Simulation summary

PET-OMat-S (machine-learned potential) gives orthorhombic Al4Co4RuSi in Amm2 a volume of 11.8 Å³ per atom.
r2SCAN gives Ta2MoFe in Fm-3m a density of states within about 0.2 eV of the Fermi level of 0.329 states/eV per atom.
PBEsol gives a rhombohedral Al2CuNi(11-20) slab in R3m (4.1 Å film) a density of states within about 0.2 eV of the Fermi level of 0.704 states/eV per atom.
LDA gives tetragonal Ir5ScTi4 in P4/mmm (remark: doubtful: it includes the strain energy of another functional's geometry) an energy of formation of -0.90 eV per atom.
PET-OMat-S (machine-learned potential) gives orthorhombic AuIn2Yb in Cmcm a shear modulus (Hill average) of 28.02 GPa, a Young's modulus (Hill average) of 74.92 GPa, a Poisson's ratio (Hill average) of 0.337, a longitudinal speed of sound in a polycrystal of 3.245 km/s, a transverse speed of sound in a polycrystal of 1.610 km/s and an elastic Debye temperature of 189.1 K.
HISS gives a monoclinic MgO3Zn2(010) slab in Cc (4.8 Å film) a theoretical smallest direct gap of 4.253 eV. Measurements on MgO3Zn2 (alloy, P63mc) find a band gap of 3.99 eV (film, optical transmission).
TM gives As substituting for Te (next to 2 Cd and 2 Hg) in Cd5Hg3Se6Te2 in P1 (1 in 4) (remark: doubtful: it includes the strain energy of another functional's geometry) a substitution energy of 1.23 eV.
HSE06 predicts that a neutral vacant aluminum site (Va_Al) (11-fold site) in orthorhombic Ag2Al8Cu3 in Cmmm (26-atom cell, from the pure elements) (remark: doubtful: it includes the strain energy of another functional's geometry) has a defect formation energy of 0.40 eV.
r2SCAN gives a neutral Mo vacancy in WMoRh2 in Pmm2 (32-atom cell, from the pure elements) a defect formation energy of 2.71 eV.
PBEsol gives a neutral Ne interstitial in La4BiAs2 in P21/m (28-atom cell, from the pure elements) a defect formation energy of 1.29 eV.
r2SCAN gives substitutional molybdenum on the cadmium site (Mo_Cd) in tetragonal CdP2Si in I-42d (1 in 10) a theoretical widest gap near the Fermi level of 0.788 eV and a theoretical gap between filled and empty levels of 0.788 eV. As measured, undoped CdP2Si (I-42d) has a band gap of 2.2 eV.
PBEsol predicts that a neutral platinum antisite on the gallium site (Pt_Ga) (5-fold site) in tetragonal Ga3La2Pt4Si in P-4m2 (30-atom cell) has a density of states within about 0.4 eV of the Fermi level of 0.560 states/eV per atom.
MACE-MPA-0 (machine-learned potential) gives ScSnO2 in R-3m (remark: without LO-TO splitting) a top optical phonon of 480 cm⁻¹.
r2SCAN+D3(BJ)-ATM gives a neutral vacant gold site (Va_Au) in orthorhombic Au2Cs2S4Sn in Fddd (36-atom cell, from the pure elements) a defect formation energy of 1.71 eV.
MACE-MPA-0 (machine-learned potential) gives a neutral magnesium antisite on the scandium site (Mg_Sc) (site 1 of 2) in monoclinic Mg3O8Sc2Si in Cm (28-atom cell, from the pure elements) a defect formation energy of 3.17 eV.
LDA gives monoclinic Mo2Re2S5Te3 in Pm a density of states within about 0.4 eV of the Fermi level of 0.427 states/eV per atom.
r2SCAN predicts that a neutral Sc vacancy in Sc2Ga2GeO8 in C2/m (26-atom cell, from the pure elements) has a defect formation energy of 13.13 eV.
HSE06+D3(BJ) gives substitutional sodium on the selenium site (Na_Se) in beta-GaSe (1 in 16) a theoretical gap between filled and empty levels of 0.000 eV.
TASK predicts that MgScNi in P4/mmm has a density of states within about 0.2 eV of the Fermi level of 0.579 states/eV per atom.
HSE06 predicts that substitutional zinc on the gallium site (Zn_Ga) in rhombohedral Ag2BaGa2Mg2 in R-3m (1 in 8) has a substitution energy of 0.37 eV.
r2SCAN gives a hexagonal IrSb(11-20) slab in P6_3/mmc (12.0 Å film) a surface energy of 1.11 J/m².
PBEsol predicts that a tetragonal Cu2Pt3W(101) slab in P4/mmm (10.7 Å film) has a density of states within about 0.2 eV of the Fermi level of 0.665 states/eV per atom.
LDA gives a (10-10) slab of ScZn6Zr2 (about 13 Å thick ({11-20} on the underlying hexagonal axes), with Mg for the outermost Zn) a density of states within about 0.2 eV of the Fermi level of 0.871 states/eV per atom.
vdW-DF2 predicts that a neutral vacant zinc site (Va_Zn) (12-fold site) in tetragonal Ag2NiZn5 in I4/mmm (32-atom cell, from the pure elements) (remark: doubtful: it includes the strain energy of another functional's geometry) has a defect formation energy of -1.32 eV.